TiPdNi2Si8 (Cmmm) was studied in DFT (PBEsol), where its average volume per atom equals 14.5 Å3/atom.
Within SevenNet-0+D3(BJ) (machine-learned potential), Al2AsNO8 (P222) is found to have an average volume per atom of 14.5 Å3/atom.
Within DFT (r2SCAN), a sheet of Sn2MgO3 (+4% uniaxial strain along a shortest lattice vector) is found to have an energy difference ΔE with respect to the unstrained lattice of 15.23 meV/atom and a 2D uniaxial stress σ (positive in tension) of 3.382 N/m.
Within PBE+D3(BJ), W3ZrSe8 (Pmm2) (-1% uniaxial strain along [001]) is found to have a lattice parameter along the a axis of 3.356 Å, a unit cell dimension b of 12.71 Å, a c-axis lattice parameter of 5.787 Å, a mass density of 8.572 g/cm^3, a ⟨d_NN⟩ of 2.554 Å and a min. Se–1NN distance of 2.543 Å.
monoclinic ordered Ge0.25Si0.75O2 (C2/m) (+2% biaxial strain in the (100) plane) was studied in DFT (PBEsol), where its orientationally averaged effective hole mass (harmonic average) equals 1.259 m_e, its energy difference ΔE with respect to the unstrained lattice equals 10.50 meV/atom and its average of the two in-plane principal stresses (tension taken as positive) equals 10.47 GPa.
Within DFT (PBEsol), Ba2ZrNbO6 (P4/mmm) is found to have a formation energy from the elements of -3.17 eV/atom.
tetragonal Zn3Fe8VO16 (P-4m2) was studied in DFT (r2SCAN), where its net magnetization equals 1.32 μB per atom.
Within PET-OMAD-S (machine-learned potential), monoclinic AlSc3YN5 (Cm) is found to have a Voigt–Reuss–Hill shear modulus of 130.7 GPa and an E_Hill of 318.7 GPa.
Within rev-vdW-DF2, rhombohedral SnPbCl4 (R-3m) is found to have a bulk elastic modulus of 19 GPa.
monoclinic SnZrS2Se2 (C2) was studied in GW (G₀W₀@PBE), where its calculated E_g^dir equals 2.188 eV.
Within DFT (PBE), MgSnO2 (P3m1) is found to have an average volume per atom of 16.9 Å3/atom.
monoclinic PtTaSe4 (P2/m) (on the lattice of TaPtS4) was studied in r2SCAN+rVV10, where its mean density of states in a window of roughly ±0.2 eV centred on E_F equals 0.553 states/eV per atom.
monoclinic ordered In0.375Ga0.375Al0.25N (Cm) (+1.5% biaxial strain in the (100) plane) was studied in DFT (LDA), where its calculated energy gap equals 0.85 eV.
orthorhombic W2MoTa (Pmmm) (on the lattice of TaNbW2) was studied in LDA (VWN), where its mean density of states in a window of roughly ±0.2 eV centred on E_F equals 0.424 states/eV per atom and its average Fermi velocity equals 7.330 10⁵ m/s.
L12-ordered PtFe3 (-1% biaxial strain in the (001) plane) was studied in EAM (force field), where its average volume per atom equals 11.9 Å3/atom. Experimentally, unstrained PtFe3 (Pm-3m) has a volume of 14.49 Å³/atom (diffraction).
Mo2S3Se (P21/m) was studied in GFN1-xTB (tight binding) (remark: doubtful: it relaxed to a cell whose proportions differ from the given one's by over 8%), where its energy per atom referenced to the Pmm2 atomic arrangement equals 6.097 meV/atom.